[r²SCAN+U (U by linear response)] alpha-manganese monotelluride, element: Mn: E_g (r2SCAN+U, own U, V = 0) = 1.18 eV [experiment: band gap = 1.27 eV]